Crystal & Space group & Theory & Result & lab value \\
\hline
NiH4I2O10·6H2O & P2_1/c, monoclinic & r²SCAN+rVV10 & absolute value of the nuclear quadrupole coupling constant of iodine 181 MHz; highest-frequency I NQR line 50.5 MHz & - \\
BiVO4 & C2 & DFT (r2SCAN) & absolute value of the nuclear quadrupole coupling constant of vanadium 1.81 MHz; highest-frequency V NQR line 0.389 MHz & BiVO4 (C2/c): quadrupole coupling 4.97 MHz (for V, for ⁵¹V, by solid-state nuclear magnetic resonance, on a polycrystal) \\
tungsten rhodium boride (WRhB) & Cmcm, orthorhombic & DFT (r2SCAN) & absolute value of the nuclear quadrupole coupling constant of boron 0.383 MHz; highest-frequency B NQR line 0.203 MHz & - \\
MgMnPtO6 & P-31c & DFT (r2SCAN) & absolute value of the nuclear quadrupole coupling constant of manganese 9.39 MHz; highest-frequency Mn NQR line 2.82 MHz; electric field gradient (EFG) V_zz at oxygen nuclei 10.2 ×10²¹ V/m²; η_Q(O) 0.16; absolute value of the nuclear quadrupole coupling constant of oxygen 6.28 MHz; highest-frequency O NQR line 1.88 MHz & - \\
strontium cobalt copper germanide (SrCoCuGe2) & I-4m2, tetragonal & DFT (r2SCAN) & absolute value of the nuclear quadrupole coupling constant of cobalt 57.3 MHz; highest-frequency Co NQR line 12.3 MHz; electric field gradient (EFG) V_zz at copper nuclei 0.51 ×10²¹ V/m²; η_Q(Cu) 0.58; absolute value of the nuclear quadrupole coupling constant of copper 2.71 MHz; highest-frequency Cu NQR line 1.43 MHz & - \\
barium calcium bismuth oxide (BaCa2Bi2O7) & I4/mmm, tetragonal & DFT (r2SCAN) & absolute value of the nuclear quadrupole coupling constant of calcium 3.68 MHz; highest-frequency Ca NQR line 0.789 MHz; electric field gradient (EFG) V_zz at bismuth nuclei -11.6 ×10²¹ V/m²; η_Q(Bi) 0.00; absolute value of the nuclear quadrupole coupling constant of bismuth 118 MHz; highest-frequency Bi NQR line 19.7 MHz & - \\
Hf-Pd-Ga compound HfPdGa & P-62m, hexagonal & DFT (r2SCAN) & absolute value of the nuclear quadrupole coupling constant of gallium 13.3 MHz; highest-frequency Ga NQR line 7.51 MHz & - \\
Na2Ni3(PO4)2(OH)2 & C2/m, monoclinic & r²SCAN+U & absolute value of the nuclear quadrupole coupling constant of hydrogen 0.246 MHz; highest-frequency H NQR line 0.186 MHz; electric field gradient (EFG) V_zz at phosphorus nuclei -1.62 ×10²¹ V/m²; η_Q(P) 0.03 & - \\
cesium calcium manganese bromide (Cs2CaMnBr6) & P-3m1, trigonal & r²SCAN+U+rVV10 & absolute value of the nuclear quadrupole coupling constant of calcium 0.917 MHz; highest-frequency Ca NQR line 0.196 MHz; electric field gradient (EFG) V_zz at manganese nuclei -0.084 ×10²¹ V/m²; η_Q(Mn) 0.00; absolute value of the nuclear quadrupole coupling constant of manganese 0.673 MHz; highest-frequency Mn NQR line 0.202 MHz & - \\
strontium magnesium platinum silicide (Sr2MgPt4Si3) & P-4m2, tetragonal & DFT (r2SCAN) & absolute value of the nuclear quadrupole coupling constant of magnesium 5.27 MHz; highest-frequency Mg NQR line 1.58 MHz & - \\
Zr2Rh4Pd2B & I4/mmm & DFT (r2SCAN) & absolute value of the nuclear quadrupole coupling constant of boron 0.547 MHz; highest-frequency B NQR line 0.274 MHz & - \\
thorium cobalt silicide (ThCo2Si2) & I4/mmm, tetragonal & DFT (r2SCAN) & absolute value of the nuclear quadrupole coupling constant of cobalt 29.5 MHz; highest-frequency Co NQR line 6.33 MHz; electric field gradient (EFG) V_zz at silicon nuclei 2.94 ×10²¹ V/m²; η_Q(Si) 0.00 & - \\
actinium scandium indium oxide (Ac2ScInO6) & P2_1/c, monoclinic & DFT (r2SCAN) & absolute value of the nuclear quadrupole coupling constant of indium 22.3 MHz; highest-frequency In NQR line 3.57 MHz; electric field gradient (EFG) V_zz at actinium nuclei -25.7 ×10²¹ V/m²; η_Q(Ac) 0.22 & - \\
CeZnIn & P63/mmc & DFT (r2SCAN) & absolute value of the nuclear quadrupole coupling constant of indium 111 MHz; highest-frequency In NQR line 18.5 MHz & - \\
Sc2TaB6 & P6/mmm & DFT (r2SCAN) & absolute value of the nuclear quadrupole coupling constant of tantalum 1207 MHz; highest-frequency Ta NQR line 259 MHz; electric field gradient (EFG) V_zz at boron nuclei 0.33 ×10²¹ V/m²; η_Q(B) 0.87; absolute value of the nuclear quadrupole coupling constant of boron 0.326 MHz; highest-frequency B NQR line 0.183 MHz & - \\
Co3Al2Si3O12 & Ia-3d, cubic & r²SCAN+U & absolute value of the nuclear quadrupole coupling constant of aluminum 0.954 MHz; highest-frequency Al NQR line 0.286 MHz; electric field gradient (EFG) V_zz at silicon nuclei -1.67 ×10²¹ V/m²; η_Q(Si) 0.00; electric field gradient (EFG) V_zz at oxygen nuclei 5.03 ×10²¹ V/m²; η_Q(O) 0.22 & - \\
Sc-Mn-Zn compound Sc3MnZn2 & P4/mmm, tetragonal & DFT (r2SCAN) & absolute value of the nuclear quadrupole coupling constant of zinc 1.01 MHz; highest-frequency Zn NQR line 0.304 MHz & - \\
potassium manganese tin oxide (KMnSn3O8) & Cm, monoclinic & r²SCAN+U & absolute value of the nuclear quadrupole coupling constant of manganese 60.2 MHz; highest-frequency Mn NQR line 18.1 MHz & - \\
alpha-thorium tetrachloride & - & r²SCAN+rVV10 & absolute value of the nuclear quadrupole coupling constant of chlorine 11.1 MHz; highest-frequency Cl NQR line 6.34 MHz & - \\
Sr-Ir-In-Ga compound SrIrIn2Ga2 & Pmma, orthorhombic & DFT (r2SCAN) & absolute value of the nuclear quadrupole coupling constant of indium 171 MHz; highest-frequency In NQR line 28.4 MHz & - \\
Rb2TiSeS2 & Cmcm, orthorhombic & r²SCAN+rVV10 & absolute value of the nuclear quadrupole coupling constant of titanium 13.8 MHz; highest-frequency Ti NQR line 2.84 MHz; electric field gradient (EFG) V_zz at selenium nuclei -0.26 ×10²¹ V/m²; η_Q(Se) 0.42; electric field gradient (EFG) V_zz at sulfur nuclei -1.94 ×10²¹ V/m²; η_Q(S) 0.85 & - \\
SrCoIO6 & P312, trigonal & DFT (r2SCAN) & absolute value of the nuclear quadrupole coupling constant of cobalt 9.03 MHz; highest-frequency Co NQR line 1.94 MHz; electric field gradient (EFG) V_zz at iodine nuclei 4.45 ×10²¹ V/m²; η_Q(I) 0.00; absolute value of the nuclear quadrupole coupling constant of iodine 73.9 MHz; highest-frequency I NQR line 22.2 MHz & - \\
Pd2CuZn6 & P6/mmm & DFT (r2SCAN) & absolute value of the nuclear quadrupole coupling constant of copper 6.63 MHz; highest-frequency Cu NQR line 3.31 MHz; electric field gradient (EFG) V_zz at zinc nuclei 3.10 ×10²¹ V/m²; η_Q(Zn) 0.71; absolute value of the nuclear quadrupole coupling constant of zinc 9.14 MHz; highest-frequency Zn NQR line 2.54 MHz & - \\
C11H14N2O & C2/c, monoclinic & r²SCAN+rVV10 & absolute value of the nuclear quadrupole coupling constant of nitrogen 3.82 MHz; highest-frequency N NQR line 2.89 MHz & - \\